DFT results

crystal; space group; system; method; remark; result; measured
Zr4CoBi2; #140; -; r²SCAN; -; magnetic moment 0.00 μB/atom; -
La4Sb3; I-43d; (110) surface; r2SCAN+rVV10; -; specific surface energy 1.07 J/m²; -
PbSnS2; #11; -; r2SCAN+rVV10; -; magnetic moment 0.00 μB/atom; -
Sr3Pd4Sb4; #71; (411) slab; r²SCAN; -; work function 3.47 eV; -
TiNb7Si8O32; #121; -; HSE; -; "crystallographic density Dx 4.72 g/cm3; E_compound − E_competing phases 108 meV atom⁻¹"; -
Ca2Ti3O8; #12; (100) slab, against: water; HSE06, as a correction to r2SCAN+rVV10; -; "ionization potential from the HSE06 hybrid functional 4.47 eV; E_vac − EC (HSE06) 0.04 eV"; -
Ti3NbN4; #221; dilute Zr dopant; r²SCAN; -; "E_sol(Zr) -2.89 eV; E_sol(Zr) at the solubility limit -0.02 eV; misfit volume of Zr 3.2 Å3"; -
Hf2SiAsTe2; #115; -; r2SCAN+rVV10; -; "γ (most stable face and termination) 0.20 J/m²; electron work function for the energetically most favorable surface orientation and termination 4.47 eV"; -
rock salt lanthanum bismuthide; -; -; GGA-PBEsol; -; compression modulus 53 GPa; bulk modulus = 52 GPa (rock salt (B1), powder, high-pressure synchrotron XRD)
Pr2PdZn16; R3m; -; r²SCAN; 4f moments left out; magnetic moment 0.00 μB/atom; -
indium monotelluride; #194; (0001) slab, slab: large; RPBE; -; "OH adsorption energy (RPBE) 1.82 eV; OOH adsorption energy (RPBE) 4.81 eV; DFT-RPBE adsorption energy of OH relative to that of OOH -2.991 eV"; -
Pb2TeS; R-3m; -; a search for surface states (r2SCAN+rVV10); -; theoretical surface electronic gap from a semilocal exchange-correlation functional 0.79 eV; -
ScTaRu2; Fm-3m; -; r²SCAN; -; "crystallographic density Dx 11.22 g/cm3; E_compound − E_competing phases -58 meV atom⁻¹; cohesive energy (E_coh) 6.82 eV per atom; Fermi-level density of states 0.10 per eV per atom"; -
Cs3In2I7; #12; -; r2SCAN+rVV10; -; volume 50.4 Å^3/atom; -
AcMg3Zn2; P6/mmm; -; r²SCAN; -; "crystallographic density Dx 5.05 g/cm3; E_compound − E_competing phases 13 meV atom⁻¹; cohesive energy (E_coh) 2.13 eV per atom; Fermi-level density of states 0.43 per eV per atom"; -
KMgP; P4/nmm; -; derived from HSE06, and from the study of doping limits (r2SCAN+rVV10, against HSE06's band edges); -; Fermi energy range ΔEF between the two doping limits 2.92 eV; -
C40 titanium disilicide; -; -; r²SCAN; -; mean energy for a set of vacant lattice sites 2.55 eV; -
Te2SeO7; #31; -; r2SCAN+D4; -; "crystallographic density Dx 4.86 g/cm3; E_compound − E_competing phases 32 meV atom⁻¹"; density = 4.82 g/cm³ (directly measured density, not X-ray)
Ru2TaGe; #139; -; r2SCAN+rVV10; -; formation enthalpy -0.37 eV per atom; -
Zr2V2C3; #6; -; r²SCAN; -; formation enthalpy -0.64 eV per atom; -
Ag16Al15BTe8Se24; #1; (110) slab; r²SCAN; -; specific surface energy 0.40 J/m²; -
cadmium telluromolybdate; #113; -; HSE; -; theoretical lowest direct bandgap 4.40 eV; band gap = 3.59 eV (tetragonal)
IrZnIn; #47; (010) slab; r²SCAN; -; specific surface energy 1.16 J/m²; -
ScCuSn; P63mc; -; r2SCAN+rVV10; -; "elongation of the Wulff shape 1; flatness of the Wulff polyhedron 1.14; Wulff area ratio A_{hkl}/A_total for the dominant form 46 %; Wulff-averaged surface energy 1.62 J/m²; formation energy E_f of 5 nm NPs -0.371 eV per atom; sphericity of the equilibrium crystal shape 0.95"; -
NaZn2F5; #63; (110) slab; r2SCAN+rVV10; -; E_vac − E_VBM 7.48 eV; -
La2Rh4P3; I-4m2; -; r²SCAN; -; "crystallographic density Dx 8.05 g/cm3; E_compound − E_competing phases 9 meV atom⁻¹; cohesive energy (E_coh) 5.66 eV per atom; Fermi-level density of states 0.28 per eV per atom"; -
Pd7Ag2; P-31m; (10-10) surface; RPBE; -; work function 4.51 eV; -
K2NiF4-type Ba2ZrO4; -; lithium interstitial; the study of a defect (r2SCAN, against HSE06's band edges); -; "defect formation energy at mid-gap under the most favorable growth conditions -0.15 eV; energy to form the interstitial from its elemental reservoir at a mid-gap Fermi level -0.30 eV"; -
LiScCr2O8; #119; -; r2SCAN+U; -; theoretical Eg 2.09 eV; -
rhombohedral Ba2BiSbO6; -; -; r²SCAN; -; volume 15.8 Å^3/atom; volume = 15.66 Å³/atom (diffraction)
Sr2CuO2Cl; #166; -; derived from HSE06, and from the study of self-trapping (r2SCAN+rVV10, with the carrier's self-interaction removed), with any spin-orbit correction; -; theoretical energy gap, corrected for any spin-orbit coupling, minus the depth of the self-trapped hole (STH) state measured from the VBM 3.11 eV; -
Sb4SiSe8; #216; -; r2SCAN+rVV10; -; compression modulus 37 GPa; -